DFT results

PBEsol run on Rh3Sn2S2 (space group R-3m), cell parameters taken from Ni3Sn2S2 finished: basal-plane ρ_e-ph at 300 K = 115.7 micro-ohm cm, e-ph resistivity at 300 K (I ∥ c) = 60.90 micro-ohm cm, e-ph coupling constant = 0.495, mean free path l_e of conduction electrons at 300 K = 2.806 nm
PBE run on RuIr (space group P4/mmm) finished: in-plane ρλ product = 3.927 10⁻¹⁶ Ω m², ρ_0λ along c = 4.138 10⁻¹⁶ Ω m²
PBE run on ordered W0.5Mo0.5Ge0.5Si0.5 (space group P3m1) finished: DOS within ~0.2 eV of E_F = 0.354 states/eV per atom, mean Fermi speed = 4.184 10⁵ m/s
PET-MAD-S 1.6 (machine-learned potential) run on ordered In0.5Al0.5N (space group P3m1) finished: volume per atom = 12.9 Å3/atom
PBEsol run on B2 MgPd, +2% biaxial strain parallel to (001), zero out-of-plane strain (remark: doubtful) finished: mean Fermi speed = 6.235 10⁵ m/s, energy difference ΔE with respect to the unstrained lattice = 7.067 meV/atom
PBEsol run on MgHgS2 (space group P-4m2) (remark: doubtful) finished: average ε_∞ = 6.523, mean long-wavelength refractive index = 2.554
PBEsol run on BaMg2SbAs (space group C2/m) finished: density ρ = 4.389 g/cc, mean nearest-neighbour distance = 2.874 Å, unit-cell parameter a = 17.60 Å, cell length b = 4.606 Å, length of lattice vector c = 8.000 Å, β angle of the conventional unit cell = 116.7 deg
r2SCAN run on NbMoCSi (space group P3m1) finished: formation energy per atom = -0.21 eV/atom
r2SCAN run on Pb2CdSTe2 (space group P-3m1) finished: formation energy per atom = -0.53 eV/atom
PBEsol+D3(BJ) run on rock-salt SrO (space group Fm-3m) finished: aggregate compressional wave velocity V_P = 6.049 km/s, transverse sound velocity v_t of the polycrystalline aggregate = 3.575 km/s, θ_D from the mean sound velocity = 463.2 K [experimental value: longitudinal speed of sound = 5.674 km/s (rock salt, single crystal, 300 K, Hill average from single-crystal constants, ultrasonic pulse), transverse speed of sound = 3.49 km/s (240 K, Hill average of single-crystal elastic constants), Debye temperature = 437.8 K (rock salt, 298 K, from elastic constants, Hill average of single-crystal elastic constants, ultrasonic pulse)]
PBEsol run on NiB (space group Cmcm), (100) plane strained biaxially by -2.4% finished: intrinsic resistivity at 300 K = 9.2 micro-ohm cm [experimental value: unstrained NiB (Cmcm): resistivity = 50 μΩ cm (295 K)]
PBEsol run on WMoIrPt (space group Pmm2), cell parameters taken from WMoIrCu finished: DOS within ~0.2 eV of E_F = 0.474 states/eV per atom, mean Fermi speed = 5.596 10⁵ m/s, free-carrier plasma energy averaged over all directions = 5.691 eV, ρ_0λ averaged over transport directions = 9.591 10⁻¹⁶ Ω m²
PET-OMat-S (machine-learned potential) run on C15 HfZn2, (001) plane strained biaxially by -0.8% finished: volume per atom = 16.4 Å3/atom [experimental value: unstrained HfZn2 (Fd-3m): volume = 16.34 Å³/atom (diffraction)]
PBE+D3 run on α-quartz SiO2, (0001) plane strained biaxially by +1.5% finished: energy difference ΔE with respect to the unstrained lattice = 1.707 meV/atom, average of the two in-plane principal stresses (tension taken as positive) = 1.429 GPa
PBEsol run on PdAuInSb (space group P3m1) finished: density ρ = 10.70 g/cc, mean nearest-neighbour distance = 2.745 Å, unit-cell parameter a = 4.163 Å, length of lattice vector c = 5.583 Å, avg. NN distance at the In site (6 neighbors) = 2.780 Å
PBEsol run on B2PSb (space group R3m), +1.5% uniaxial strain parallel to [0001] finished: average transverse strain = -0.178 %
MACE-MPA-0 (machine-learned potential) run on EuGe2-type CaSi2 finished: volume per atom = 21.2 Å3/atom [experimental value: volume = 22.25 Å³/atom (diffraction)]
r2SCAN run on YGa6 (space group Pm-3m) finished: formation energy per atom = 0.43 eV/atom
HSEsol run on beta-BaCu2S2, (001) plane strained biaxially by +2% finished: calculated electronic band gap = 1.06 eV [experimental value: unstrained BaCu2S2 (α, Pnma): band gap = 2.3 eV]
GLLB-SC run on CaC2-I, +1.5% uniaxial strain parallel to [110] finished: calculated electronic band gap = 3.22 eV
r2SCAN run on bcc Sr finished: volume per atom = 55.8 Å3/atom [experimental value: Sr (Fm-3m): volume = 56.32 Å³/atom (diffraction)]
PET-MAD-S 1.6 (machine-learned potential) run on cubic LuH2, +2.25% biaxial strain parallel to (001), zero out-of-plane strain (remark: without LO-TO splitting) finished: highest optical phonon frequency at Γ = 1200 cm⁻¹ [experimental value: unstrained LuH2 (Fm-3m): highest zone-centre phonon = 1200 cm⁻¹ (powder, Raman spectroscopy)]
PBEsol run on L12 Ni3Si (remark: doubtful) finished: e-ph coupling constant = 0.109, mean free path l_e of conduction electrons at 300 K = 10.90 nm
PBEsol run on TaW2 (space group I4/mmm) finished: DOS within ~0.2 eV of E_F = 0.394 states/eV per atom, mean Fermi speed = 8.074 10⁵ m/s, polycrystalline shear modulus in the Voigt-Reuss-Hill approximation = 129.4 GPa, Young's modulus (Voigt–Reuss–Hill average) = 337.1 GPa, C11 = 480.8 GPa, C12 = 189.7 GPa